In the lab, unstrained InSb (F-43m) shows a volume of 33.98 Å³/atom (diffraction). At the r2SCAN level, orthorhombic indium(III) antimonide (Pmna) (uniaxially strained by +3% along [001]) shows a mean atomic volume of 28.5 Å3/atom.
According to LDA, orthorhombic MnMg3O4 (Pmmm) (+1.6% isotropic strain within the (010) plane) has a mean atomic volume of 9.5 Å3/atom.
According to SCAN, tetragonal InAgAuNi (I-4m2) (pressurized to 6 GPa) has a mean atomic volume of 15.4 Å3/atom.
At the SevenNet-0 (machine-learned potential) level, rhombohedral ordered HgSe0.8Te0.2 (R3m) shows a mean atomic volume of 32.0 Å3/atom.
According to r2SCAN, orthorhombic Co4Zr3Ge2Si2 (Immm) has a mean atomic volume of 14.3 Å3/atom.
According to PET-MAD-S 1.6 (machine-learned potential), monoclinic ordered K0.5Rb2.5AgBr2 (C2/m) has a mean atomic volume of 42.3 Å3/atom.
At the PBEsol level, trigonal ordered Sn0.5Si0.5O2 (P312) (ordered P312 structure with 12% unlike-atom pairs) shows a mean atomic volume of 19.5 Å3/atom.
Measurements on unstrained Na2Ba2UO2S4 (P-1) find a volume of 22.92 Å³/atom (100 K, diffraction). According to PET-OMat-S (machine-learned potential), Na2Ba2UO2S4 (P-1) (+4.5% biaxial strain in the (001) plane) has a mean atomic volume of 25.3 Å3/atom.
At the r2SCAN+D3(BJ) level, orthorhombic boron monoselenide (Fmm2) shows a mean atomic volume of 16.4 Å3/atom.
At the EAM (force field) level, cubic PtPdTa6 (Pm-3) (uniaxially strained by +0.8% along [111]) shows a mean atomic volume of 18.3 Å3/atom.
At the AM05 level, cubic Hf4BP3 (Pm-3m) shows a mean atomic volume of 16.5 Å3/atom.
At the PBEsol level, Co3Si (Pm-3m) (no spin) shows a mean atomic volume of 10.1 Å3/atom.
At the PBEsol level, monoclinic NiPtCo6 (C2/m) (uniaxially strained by -1.2% along [100]) shows a mean atomic volume of 11.0 Å3/atom.
According to MACE-MPA-0 (machine-learned potential), tetragonal ordered Mg0.5Cd0.5Y3Si2 (P4/mmm) has a mean atomic volume of 23.4 Å3/atom.
At the PET-OMAD-S (machine-learned potential) level, orthorhombic Cd2GeSe4 (Fmm2) shows a mean atomic volume of 27.6 Å3/atom.
According to r2SCAN+D3(BJ), triclinic C10H10Br2N2 (P-1) (pressurized to 1 GPa) has a mean atomic volume of 10.8 Å3/atom.
At the PBEsol level, Fe4PtPd3 (C2/m) shows a mean atomic volume of 13.2 Å3/atom.
According to r2SCAN, tetragonal CuRuW (I4mm) (+1% isotropic strain within the (110) plane) has a mean atomic volume of 14.0 Å3/atom.
At the r2SCAN level, HfTi3O8 (Cm) (+2% biaxial strain in the (001) plane) shows a mean atomic volume of 12.3 Å3/atom.
According to PET-MAD-S 1.6+D3(BJ) (machine-learned potential), monoclinic AlGaInTe3 (Cm) (+2.4% isotropic strain within the (001) plane) has a mean atomic volume of 33.7 Å3/atom.
According to LDA, trigonal ZrIn2Cl6 (P-31m) (pressurized to 1.5 GPa) has a mean atomic volume of 26.3 Å3/atom.
According to r2SCAN, trigonal MgTi3Zr3Hf (P3m1) has a mean atomic volume of 20.7 Å3/atom.
In the lab, unstrained Ga2Gd (P6/mmm) shows a volume of 21.30 Å³/atom (diffraction). At the PET-OMat-S (machine-learned potential) level, hexagonal Ga2Gd (P6/mmm) (uniaxially strained by +1% along [1-100]) shows a mean atomic volume of 21.7 Å3/atom.
According to r2SCAN, tetragonal AlB4N5 (I-4) (uniaxially strained by -3% along [001]) has a mean atomic volume of 6.6 Å3/atom.